K3Cu3Th2S7 (Cmcm): calculated and measured properties

Band gap. Calculations give 2.20 eV with TASK, on the r2SCAN structure, 1.51 eV with RPBE, 1.55 eV with r2SCAN+rVV10, corrected for spin-orbit coupling, 3.14 eV with PBE0, 1.57 eV with r2SCAN+rVV10, 1.39 eV with optB86b-vdW, 1.37 eV with vdW-DF3-opt2, 2.32 eV with HSE06, 3.22 eV with r2SCAN0, on the r2SCAN structure, 2.36 eV with HSE06+D3, 1.23 eV with LDA, 1.40 eV with PBE, 5.15 eV with CAM-B3LYP, on the r2SCAN structure and 1.61 eV with r2SCAN. In the lab it is 2.49 eV (optical gap, at an unstated temperature, by optical spectroscopy).